Computed values

Within MACE-MPA-0 (machine-learned potential), Co₅PdGeSi₅ in Pmm2, No. 25 is found to have an atomic volume of 12 Å^3/atom.

Hf₂SrBaO₆ in P4/mmm, No. 123 was studied in AM05, where its atomic volume equals 14 Å^3/atom.

Within DFT (PBE), Zn₅Cd₆Ni₂ in I4̄3m, No. 217 is found to have an atomic volume of 17 Å^3/atom.

α-GeTe in R3m, No. 160 ((0001) biaxial strain, ε = -2%) was studied in DFT (PBE), where its atomic volume equals 28 Å^3/atom. As measured, unstrained GeTe (Fm-3m) has a volume of 27.27 Å³/atom (diffraction).

PbNi2O3 in Cmmm (at 6 GPa) was studied in DFT-LDA (remark: doubtful), where its atomic volume equals 12 Å^3/atom.

Within SevenNet-l3i5 (machine-learned potential), HfSi₃C₄ in P3m1, No. 156 (at 1.5 gigapascals) is found to have an atomic volume of 12 Å^3/atom.

Within PET-OMat-S (machine-learned potential), FeMn in P4/mmm, No. 123 ((100) biaxial strain, ε = -1.5%) is found to have an atomic volume of 11 Å^3/atom.

Ti₂CaSrO₆ in Cmcm, No. 63 was studied in rigid-ion Morse (force field), where its atomic volume equals 12 Å^3/atom.

Within WC, Al₄PAsSb₂ in I4̄, No. 82 is found to have an atomic volume of 25 Å^3/atom.

TaHf₂ in P3̄m1, No. 164 (at 1 gigapascals) was studied in PET-OMat-S (machine-learned potential), where its atomic volume equals 21 Å^3/atom.

Within DFT (PBE), TaGaSr₂O₆ in I4/m, No. 87 ((001) biaxial strain, ε = +0.5%) is found to have an atomic volume of 13 Å^3/atom. In experiments on unstrained TaGaSr2O6 (I4/m), the volume is 12.27 Å³/atom (298 K, diffraction).

Within r2SCAN meta-GGA, CdBaSb₂ in I4/mmm, No. 139 is found to have an atomic volume of 32 Å^3/atom.

SnZrS₄ in P2/m, No. 10 (uniaxial strain ε = -1% along [001]) was studied in DFT-LDA, where its atomic volume equals 21 Å^3/atom.

Within r2SCAN+rVV10, HfNb₃O₈ in Imm2, No. 44 is found to have an atomic volume of 12 Å^3/atom.

Within DFT (PBEsol), ZnNaHCl₂ in Pmmm, No. 47 is found to have an atomic volume of 17 Å^3/atom.

NiCoAl2 in R3m was studied in PET-OMat-S (machine-learned potential), where its atomic volume equals 13 Å^3/atom.

Within DFT (PBEsol), Sc5In2N7 in C2/m is found to have an atomic volume of 12 Å^3/atom.

Within DFT-LDA, half-Heusler PtMnSb is found to have an atomic volume of 19 Å^3/atom. Experimentally, PtMnSb (F-43m) has a volume of 19.96 Å³/atom (diffraction).

Within rev-vdW-DF2, MoTiTe₄ in P6̄m2, No. 187 is found to have an atomic volume of 26 Å^3/atom.

Li3Ag3Sn2 in Pmm2 was studied in DFT (PBEsol), where its atomic volume equals 17 Å^3/atom.

Ti₂SiGe in Pmmm, No. 47 ((001) biaxial strain, ε = +2%) was studied in DFT (PBE), where its atomic volume equals 16 Å^3/atom.

Within optB88-vdW, SnCdO₂ in P4/nmm, No. 129 is found to have an atomic volume of 17 Å^3/atom.

Within MACE-MPA-0 (machine-learned potential), TiMoSi4 in F222 (+2% uniaxial strain along [100]) is found to have an atomic volume of 14 Å^3/atom.

Within LAK, Al3PAsSb in P3m1 (-4.5% biaxial strain in the (0001) plane) is found to have an atomic volume of 23 Å^3/atom.

Within GFN1-xTB (tight binding), Ni₂Co₃Si₁₀ in C2/m, No. 12 (uniaxial strain ε = +2% along [010]) is found to have an atomic volume of 14 Å^3/atom.

Within MACE-MPA-0 (machine-learned potential), TiSnYb₂O₆ in P4/mmm, No. 123 is found to have an atomic volume of 12 Å^3/atom.

Fe2PtNi in Cmmm was studied in MACE-MPA-0 (machine-learned potential), where its atomic volume equals 13 Å^3/atom.

Within GFN1-xTB (tight binding), SiSn in R3̄m, No. 166 ((112̄0) biaxial strain, ε = +1%) is found to have an atomic volume of 28 Å^3/atom.

AgB in P63/mmc was studied in PET-OMAD-S (machine-learned potential), where its atomic volume equals 12 Å^3/atom.

Within MACE-MPA-0 (machine-learned potential), Zn₃CdO₄ in Cm, No. 8 (at 8 gigapascals) is found to have an atomic volume of 13 Å^3/atom.

Pb₄SeTe₃ in R3̄m, No. 166 (uniaxial strain ε = +3% along [112̄0]) was studied in GFN1-xTB (tight binding), where its atomic volume equals 29 Å^3/atom.

Within DFT (PBE), Sc2GaN3 in C2/m (-1% uniaxial strain along [100]) is found to have an atomic volume of 11 Å^3/atom.